First-principles data

formula; space group; case; measured; functional; remark; result
Y2Hf2Co3; R-3m; -; -; r²SCAN; -; formation energy from the elements -0.22 eV atom⁻¹
silver dimolybdate (Ag₂Mo₂O₇); P-1, no. 2; -; volume = 13.37 Å³/atom (diffraction); r²SCAN; -; cell volume per atom 13.5 A^3/atom
BiHgNaSr; F-43m, no. 216; -1.5% (001) biaxial strain; -; HSE; -; electron effective mass 0.18 mₑ
ScTiPbN; P-3m1; -; -; PET-MAD-S 1.6 (machine-learned potential); -; "C44 63.99 GPa; νH 0.245; vL (polycrystal) 5.060 km s⁻¹; polycrystalline transverse sound velocity 2.941 km s⁻¹; Debye temperature from elastic constants 383.6 K"
AlRu₃SnY; P6₃/mmc, no. 194; -; -; HISS; -; electronic DOS in a window of about ±0.4 eV centered on the Fermi energy 0.529 states/eV per atom
Pb₆SiSn; Amm2, no. 38; -; -; PET-OMAD-S (machine-learned potential); -; "arithmetic mean of the Voigt and Reuss shear moduli 7.18 GPa; modulus of elasticity (Hill average) 20.22 GPa; νH 0.408; vL (polycrystal) 2.123 km s⁻¹; polycrystalline transverse sound velocity 0.835 km s⁻¹; Debye temperature from elastic constants 92.76 K"
As₃Ca₂Cr; P-1, no. 2; -; -; MACE-MPA-0 (machine-learned potential); -; lowest zone-center optical phonon frequency (negative if imaginary) 48.98 cm-1
C₄H₃FeO₄P; Cc, no. 9; -; -; rVV10; -; formation energy from the elements -0.62 eV atom⁻¹
Cu2HgZrS2Te2; C2; -; -; r²SCAN; -; "crystallographic density Dx 6.017 g/cm³; ⟨dNN⟩ 2.436 Å; unit-cell edge length a 13.19 Å; unit-cell edge length b 5.847 Å; unit-cell parameter c 5.881 Å; conventional unit cell angle β 116.0 deg"
Br₃CF₃Si; C2/m, no. 12; in the unit cell of CCl₃F₃Si; -; Hartree-Fock; -; calculated smallest direct gap 12.97 eV
lutetium iodide (LuI₃); P6₃/m, no. 176; +1.8% shear deformation between [0001] and [11-20]; unstrained LuI3 (R-3): band gap = 4.2 eV; HSE06+D3; -; "calculated smallest direct gap 3.353 eV; reciprocal of the direction-averaged inverse hole effective mass 0.467 mₑ; strain energy 0.187 meV per atom; shear stress σs 0.068 GPa"
BeCdPb2As4; I-4; -; -; HSE; -; electronic DOS in a window of about ±0.2 eV centered on the Fermi energy 0.017 states/eV per atom
Pb₄S₃Se₃Sn₂; Cm, no. 8; -; -; r²SCAN; -; calculated band-gap energy 0.45 eV
Al₃B₃N₃P₂Sb; P31m, no. 157; +1.5% (0001) biaxial strain; -; TASK; -; median optical transition energy E_med 6.353 eV
GdNiSi; I41md; -; -; SevenNet-0 (machine-learned potential); -; lowest zone-center optical phonon frequency (negative if imaginary) 75.10 cm-1
Mn₂NbW; Fm-3m, no. 225; -; -; optB86b-vdW; -; cell volume per atom 13.6 A^3/atom
Co₅CuNi₂; Cmmm, no. 65; -; -; DFT-LDA; -; "volumetric magnetocrystalline anisotropy Kmc (positive for easy axis, negative for easy plane) 0.581 MJ/m³; orbital part of the moment on the most strongly magnetic element 0.076 μB; νH 0.295; vL (polycrystal) 6.522 km s⁻¹; polycrystalline transverse sound velocity 3.517 km s⁻¹; Debye temperature from elastic constants 540.1 K"
Ir₂Ru₃Sc₆; Immm, no. 71; -; -; r²SCAN; -; cell volume per atom 17.7 A^3/atom
Fe2Rh5Cu; I4/mmm; -; -; PBEsol+DMFT; -; "largest persistent d-electron local moment in the paramagnet 2.524 μB; maximum instantaneous local moment of a d shell 2.795 μB"
ZrNbS4; P2/m; -; -; MS-B86bl; -; electronic DOS in a window of about ±0.2 eV centered on the Fermi energy 0.403 states/eV per atom
americium oxybromide (AmOBr); -; free-standing 2D crystal; -; r²SCAN; doubtful; "electronic DOS in a window of about ±0.2 eV centered on the Fermi energy 0.495 states/eV per atom; spin polarisation in the vicinity of the Fermi level 100 %"
Al₃NbO₇; Pnma, no. 62; -; -; r²SCAN; -; cell volume per atom 12.7 A^3/atom
AgAlSTe; P1; P1 order with 58% unlike pairs; -; GGA-PBEsol; -; electron effective mass 0.17 mₑ
Cr2B; I4/mcm; +2% biaxial strain in the (001) plane; unstrained Cr2B (tetragonal, I4/mcm): band gap = 0 eV (metallic, no gap); HSE; -; calculated band-gap energy 0.00 eV
monoclinic cobalt monogermanide; C2/m, no. 12; -; -; HSE; -; cell volume per atom 12.8 A^3/atom
CoCu₄In; Pm, no. 6; -; -; MACE-MPA-0 (machine-learned potential); -; lowest zone-center optical phonon frequency (negative if imaginary) 49.03 cm-1
H₃Li₃O₃W; R3, no. 146; -; -; vdW-DF; -; bulk modulus K 44 GPa
CdPb₃Se₄; I4/mmm, no. 139; pressure: 4 GPa; -; M06-SX; -; calculated smallest direct gap 0.484 eV
WMo2Se6; P-6m2; -3% biaxial strain in the (0001) plane; -; rev-vdW-DF2; -; electron effective mass 0.47 mₑ
Hg₂SeTe₂Zn; P3m1, no. 156; pressure: 4 GPa; -; MACE-MPA-0 (machine-learned potential); -; cell volume per atom 29.9 A^3/atom
NaSe₄U; R-3m, no. 166; -; -; r²SCAN; doubtful: the cell is unstable against strain in DFT; "C11 48.39 GPa; C12 52.00 GPa; C13 24.21 GPa; C33 31.38 GPa; C44 -14.22 GPa"
HfZr2Pt2NiAl3; Cm; -; -; HSE; -; electronic DOS in a window of about ±0.4 eV centered on the Fermi energy 0.325 states/eV per atom